At the HSE06 hybrid DFT level, a Li-on-Mg substitution (Li_Mg) in tetragonal MgP₂ (No. 96) (1 in 16) shows a calculated largest gap near EF of 1.875 eV and a calculated energy of the lowest unoccupied state relative to the highest occupied state of 0.000 eV.
According to HSE06 hybrid DFT, monoclinic SnSb₄Se₇ (No. 11) has a calculated largest gap near EF of 0.704 eV and a calculated energy of the lowest unoccupied state relative to the highest occupied state of 0.704 eV.
According to HSE06 hybrid DFT, a Zr-on-Pd substitution (Zr_Pd) (site 3 of 3) in vysotskite (PdS) (No. 84) (1 in 16) has a calculated largest gap near EF of 0.802 eV and a calculated energy of the lowest unoccupied state relative to the highest occupied state of 0.000 eV. In experiments on PdS (P42/m), the band gap is 1.6 eV (approximate, n-type).
At the DFT (PBEsol) level, rhombohedral Sr₈BaAs₆ (No. 148) shows a calculated largest gap near EF of 0.515 eV and a calculated energy of the lowest unoccupied state relative to the highest occupied state of 0.515 eV.
According to r2SCAN meta-GGA, a S-on-O substitution (S_O) (site 4 of 4) in monoclinic Zr₂PbBaO₆ (No. 8) (1 in 18) has a calculated largest gap near EF of 3.689 eV and a calculated energy of the lowest unoccupied state relative to the highest occupied state of 3.689 eV.
At the HSE06 hybrid DFT level, Ga7P4As2Sb (Cm) shows a calculated largest gap near EF of 0.610 eV and a calculated energy of the lowest unoccupied state relative to the highest occupied state of 0.610 eV.
According to DFT-LDA, Ge substituting for P in Ga3AlPAs3 (P3m1) (1 in 4) has a calculated largest gap near EF of 0.523 eV and a calculated energy of the lowest unoccupied state relative to the highest occupied state of 0.000 eV.
According to r2SCAN meta-GGA, cubic IrScLiSb (No. 216) has a calculated largest gap near EF of 1.106 eV and a calculated energy of the lowest unoccupied state relative to the highest occupied state of 1.106 eV.
According to GW (G0W0 from r2SCAN), a Ca-on-Mg substitution (Ca_Mg) (next to 2 S and 4 Se) in tetragonal ordered MgS₀.₈Se₀.₂ (No. 139) (1 in 25) has a calculated largest gap near EF of 4.169 eV and a calculated energy of the lowest unoccupied state relative to the highest occupied state of 4.169 eV.
At the HSE06 hybrid DFT level, a Rh-on-Zn substitution (Rh_Zn) in rhombohedral ZnGaInO₄ (No. 160) (1 in 7) (remark: doubtful) shows a calculated largest gap near EF of 1.181 eV and a cell spin magnetic moment of 1 μB. In experiments on undoped ZnGaInO4 (R-3m), the band gap is 3.5 eV (single crystal).
At the DFT-LDA level, tetragonal AlIn₄AgTe₈ (No. 111) shows a calculated largest gap near EF of 0.259 eV and a calculated energy of the lowest unoccupied state relative to the highest occupied state of 0.259 eV.
According to DFT-LDA, an In-on-B substitution (In_B) (site 3 of 3) in orthorhombic AlBN₂ (No. 44) (25% In) has a calculated largest gap near EF of 1.282 eV and a calculated energy of the lowest unoccupied state relative to the highest occupied state of 1.282 eV.
At the r2SCAN+rVV10 level, trigonal ScGeSb₃Te₇ (No. 156) shows a calculated largest gap near EF of 0.388 eV and a calculated energy of the lowest unoccupied state relative to the highest occupied state of 0.388 eV.
According to HSE06 hybrid DFT, a Fe-on-Bi substitution (Fe_Bi) in trirutile-type Bi₂MgO₆ (1 in 8) has a calculated largest gap near EF of 0.984 eV, a calculated energy of the lowest unoccupied state relative to the highest occupied state of 0.984 eV, a cell spin magnetic moment of 3 μB and a maximum local spin moment of 2.826 μB. When undoped Bi2MgO6 (trirutile, P42/mnm) is measured, the band gap is 1.61 eV.
At the HISS level, an Ag-on-Al substitution (Ag_Al) in rock salt AlN (1 in 27) shows a calculated largest gap near EF of 4.067 eV, a calculated energy of the lowest unoccupied state relative to the highest occupied state of 1.770 eV, a cell spin magnetic moment of 2 μB and a maximum local spin moment of 0.756 μB. Measurements on undoped AlN (hexagonal) find a band gap of 6.2 eV (300 K, direct).
According to mBEEF, trigonal InZnCsCl₆ (No. 149) has a calculated largest gap near EF of 4.495 eV and a calculated energy of the lowest unoccupied state relative to the highest occupied state of 4.495 eV.
According to GW (G0W0 from r2SCAN), monoclinic CoCa₅O₆ (No. 12) has a calculated largest gap near EF of 3.824 eV and a calculated energy of the lowest unoccupied state relative to the highest occupied state of 3.824 eV.
At the r2SCAN+D3(BJ) level, P substituting for S (1-fold site) in Bi2OS2 (P4/nmm) (25% P) (remark: doubtful) shows a calculated largest gap near EF of 0.356 eV. When Bi2OS2 (P4/nmm) is measured, the optical gap is 0.99 eV (from a Tauc plot that assumes a direct transition, at an unstated temperature, by diffuse reflectance, on a powder).
According to r2SCAN meta-GGA, an As-on-Nb substitution (As_Nb) in ferroelectric NbLiO₃ (No. 161) (1 in 8) has a calculated largest gap near EF of 3.206 eV and a calculated energy of the lowest unoccupied state relative to the highest occupied state of 3.206 eV. Measurements on undoped NbLiO3 (R3c) find an optical gap of 3.81 eV (optical absorption).
At the HSEsol level, a Sb-on-Te substitution (Sb_Te) in tetragonal Ra₂TeF₂ (No. 139) (1 in 5) (remark: doubtful: the run may have ended in a false, metastable or unconverged electronic or spin state) shows a calculated largest gap near EF of 2.284 eV.
According to HSE06+D3(BJ), a Hg-on-Al substitution (Hg_Al) (next to 1 Cl) in monoclinic ordered AlTeCl₀.₅I₀.₅ (No. 8) (1 in 12) has a calculated largest gap near EF of 1.715 eV, a cell spin magnetic moment of 1 μB and a maximum local spin moment of 0.515 μB.
At the HSE06 hybrid DFT level, Pb substituting for Mg in MgAl2O4 (Cmcm) (1 in 6) shows a calculated largest gap near EF of 4.495 eV and a calculated energy of the lowest unoccupied state relative to the highest occupied state of 4.495 eV.
At the r2SCAN+D4 level, CsBC4N4 (I41/a) shows a calculated largest gap near EF of 6.699 eV and a calculated energy of the lowest unoccupied state relative to the highest occupied state of 6.699 eV.
According to HSE06 hybrid DFT, the neutral Ga vacancy (V_Ga) in tetragonal ordered In₀.₂₅Ga₀.₂₅Al₀.₅N (No. 112) (32-atom cell) (remark: doubtful: the moment doesn't fit the electron count, so bands are partly filled on this k-mesh) has a calculated largest gap near EF of 1.567 eV, a calculated energy of the lowest unoccupied state relative to the highest occupied state of 0.000 eV, a cell spin magnetic moment of 0.500 μB and a maximum local spin moment of 0.089 μB.